Calculated properties

When Mo2SeTe3 (P3m1) (uniaxial strain ε = +1.5% along [11-20]) is calculated with DFT-LDA, the V/N is 23 Å³ per atom.

We ran MACE-MPA-0 (machine-learned potential) on MnFe7B4 (Cmm2) and found that its V/N is 9 Å³ per atom.

We ran PET-OMat-S (machine-learned potential) on TiVGe2 (Pmmm) (at 1.5 GPa) and found that its V/N is 15 Å³ per atom.

We ran LAK on argutite (GeO2) ((001) biaxial strain, ε = -2%) and found that its V/N is 9 Å³ per atom. In experiments on unstrained GeO2 (P42/mnm), the volume is 9.26 Å³/atom (diffraction).